Computed values

Crystal; Space group; Case; Method; EA [eV]; measured
beta-ruthenium tetraphosphide(001) surface; P-1; 11.6 Å thick layer; r²SCAN; 4.7; -
MgZn2O3(100) surface; Cmc2_1; 4.9 Å thick layer; GGA-PBEsol; 4.1; -
InAlS3(11-20) surface; R3c; 9.5 Å thick layer; GGA-PBE; 4.8; -
anatase-type zirconium(IV) oxide(100) surface; I4_1/amd; 8.1 Å thick layer; GGA-PBE; 2.9; ZrO2 (phase not stated): electron affinity 2.4 eV
SnGeO4(100) surface; I-4m2; 5.8 Å thick layer; r²SCAN; 4.8; -
Ga2AlPAs2(100) surface; I-4m2; 7.9 Å thick layer; r²SCAN; 4.1; -
rock-salt stannous selenide(001) surface; Fm-3m; 6.0 Å thick layer; HSE; 3.3; SnSe (orthorhombic (GeS-type, Pnma)): electron affinity 4.03 eV ((100) face, photoemission plus optical absorption)
zinc-blende carborundum(110) surface; -; d_slab = 10.8 Å, hydrogen termination; GGA-PBEsol; 3.4; -
copper indium selenide (CuInSe2); Pmn2_1; (100) surface plane, 4.1 Å thick layer; PBE+D3; 4.1; CuInSe2 (chalcopyrite, I-42d): electron affinity 4.6 eV (300 K)
thallium gallium ditelluride (TlGaTe2); I4/mcm; (101) surface plane, 5.3 Å thick layer; HSE06@PBE; 4.0; -
CdMgTe2(11-20) surface; P3m1; 7.0 Å thick layer; GGA-PBE; 3.5; -
2H-tungsten(IV) sulfide; -; 2D form, 4-layer; optB88-vdW; 4.2; WS2 (R3m): electron affinity 3.62 eV (film, 1 layer, inverse photoemission with UPS)